Calculated properties

| Formula | Space group | System | Method | Remark | Result | experimental value |
|---|---|---|---|---|---|---|
| HfSiC2 | R3m | - | GW (G₀W₀@PBE) | - | computed E_g^dir 1.682 eV | - |
| sinoite (Si2N2O) | - | -1% biaxial strain in the (010) plane | PET-OMat-S (machine-learned potential) | - | minimum optical phonon frequency ω_min at the Γ point (imaginary modes negative) 182.1 1/cm | - |
| Al4P3As | Cm | - | PBEsol | - | atomic volume 21.0 Å^3/atom | - |
| SiSn | P63mc | +2% uniaxial strain along [1-100] | GFN1-xTB (tight binding) | - | atomic volume 27.7 Å^3/atom | - |
| FeGa3 | P42/mnm | -1.2% biaxial strain in the (001) plane | r2SCAN | - | E(ε) − E(0) 3.192 meV atom⁻¹; direction-averaged in-plane stress σ_ip (positive for tension) -2.576 GPa | - |
| AlSb | - | -1.5% biaxial strain in the (001) plane | GW (G₀W₀@LDA) | - | computed energy band gap 1.43 eV | unstrained AlSb (sphalerite, F-43m): band gap = 1.6 eV (298 K) |
| SnMgS2 | - | nanosheet, +1% uniaxial strain along a shortest lattice vector | GLLB-SC | - | computed energy band gap 2.97 eV | - |
| Sc2H3P3O9 | P63/m | +3.6% biaxial strain in the (0001) plane | PBE | - | computed E_g^dir 4.568 eV | - |
| Zn5Er | P6/mmm | - | PBE | - | atomic volume 17.5 Å^3/atom | volume = 17.54 Å³/atom (diffraction) |
| wurtzite SiC | - | -0.75% biaxial strain in the (0001) plane | r2SCAN | - | unit-cell edge length a 3.052 Å; lattice parameter c 5.055 Å; mass per unit volume 3.265 g/cm3; mean nearest-neighbour distance 1.872 Å; minimum first-shell distance around C 1.872 Å; longest center-to-vertex distance in the C coordination polyhedron 1.895 Å | unstrained SiC (2H wurtzite, P63mc): density = 3.2 g/cm³ (single crystal, X-ray density, X-ray diffraction); unstrained SiC (wurtzite, P63mc): a = 3.076, c = 5.048 Å (298 K) |
| V2ScN2I | P-6m2 | - | PBE | - | N(E) within ~0.2 eV of E_F 0.766 states/eV per atom; spin polarisation near the Fermi level -2.26 %; maximum site-projected spin moment 0.362 μB | - |
| In3Ag | P4/mmm | - | PBE | doubtful | N(E) within ~0.2 eV of E_F 0.373 states/eV per atom | - |